TaSe5 (Cmcm), (100) in-plane biaxial strain of +0.5% / HSE06+D3(BJ) / density of states within about 0.4 eV of the Fermi energy: 0.249 states/eV per atom / strain energy: 0.283 meV atom⁻¹ / avg. in-plane stress (+ = tension): 0.371 GPa
L12 SnPt3 (Pm-3m), -1% [111] uniaxial strain / HSE / average volume per atom: 16.1 A^3/atom; vs experiment: unstrained SnPt3 (Pm-3m): volume = 16.00 Å³/atom (diffraction)
Ag3IrSr4 (R-3m) / r²SCAN / stiffness matrix element C33: 69.00 GPa / stiffness matrix element C44: 16.96 GPa / VRH Poisson's ratio: 0.308 / longitudinal sound velocity v_l (polycrystalline): 3.049 km/s / aggregate shear-wave velocity V_S: 1.605 km/s / Debye temperature from elastic constants: 177.0 K
Zr2Mn2CGe2 (I4/mmm) / r²SCAN (remark: doubtful) / average volume per atom: 15.6 A^3/atom
SnPbO3 (R-3) / DD-RSH-CAM / calculated minimum vertical band gap: 4.906 eV; vs experiment: SnPbO3 (Fd-3m): band gap = 2.8 eV (powder, UV-vis diffuse reflectance)
moissanite-6H (SiC), shear strain of +2.25% between the [1-100] and [11-20] directions / GFN1-xTB (tight binding) / calculated bandgap energy: 2.16 eV; vs experiment: unstrained SiC (6-layer polytype, P63mc): band gap = 3.02 eV (optical)
SnMgAg2S4 (I-42m) / r²SCAN / average volume per atom: 23.8 A^3/atom
PbCaCl4 (C2/m) / HSE / calculated minimum vertical band gap: 4.636 eV